Calculated properties

platinum silicide Pt7Si4 (Imm2), under 4 GPa
functional: optB88-vdW
calculated band gap: 0.00 eV

3C-SiC (F-43m)
functional: DFT-PBE
energy relative to the Pmma structure: -772.2 meV/atom

niobium tungsten oxide Nb3WO8 (Immm), under 20 GPa
functional: PET-MAD-S 1.6 (machine-learned potential)
volume: 10.8 Å³/atom

TaAl (P4/mmm), +1% uniaxial strain along [001]
functional: DFT-PBEsol
mean transverse strain: -0.270 %

FeSbSe4, ultrathin sheet
functional: DFT (r2SCAN)
remark: not the ground state
calculated band gap: 0.00 eV

tantalum vanadium oxide TaVO5 (Pmn2_1)
functional: DFT-PBE
remark: without LO-TO splitting
top optical phonon: 959 cm-1

Al2SeS (R3m), R3m order with 0% unlike pairs
functional: PBE+D3(BJ)
calculated band gap: 1.28 eV

Ir3Ga intermetallic (P6_3/mmc)
functional: PET-OMat-S (machine-learned potential)
energy of formation: -0.04 eV/atom

Na2LiNi3O6 (P-1), -4.5% biaxial strain in the (010) plane
functional: RPBE
net moment: 0.25 μB/atom

ScIn4GaN6 (C2/m)
functional: DFT-PBEsol
lattice constant a: 16.71 Å
lattice constant b: 3.221 Å
lattice constant c: 5.599 Å
density: 7.682 g/cm³
mean distance to the nearest neighbour: 2.241 Å
β of the conventional cell: 109.3 °

CaCu5-type YNi5, +2% equibiaxial strain in (0001)
functional: DFT-PBEsol
net moment: 0.22 μB/atom

tin oxide SnO2 (I4_1/amd), in the TiO2 lattice
functional: DFT-PBE
calculated band gap: 3.08 eV
expt.: unstrained SnO2 (rutile, P42/mnm): band gap = 3.6 eV (single crystal)

normal spinel Mg2SnO4 (Fd-3m), under 5 GPa
functional: HSE03
calculated band gap: 3.60 eV

ordered Sc0.25Ga0.25Al0.5N (P3m1)
functional: PET-OMat-S (machine-learned potential)
remark: without LO-TO splitting
top optical phonon: 786 cm-1

hexagonal TaB2
functional: PET-OMAD-S (machine-learned potential)
volume: 9.0 Å³/atom
expt.: volume = 8.90 Å³/atom (diffraction)

body-centered cubic Sn, under 0.5 GPa
functional: WC
density of states at the Fermi level: 0.584 states/eV per atom
mean Fermi velocity: 15.04 10⁵ m/s
elastic constant C11: 49.85 GPa
elastic constant C12: 62.31 GPa
elastic constant C44: 21.52 GPa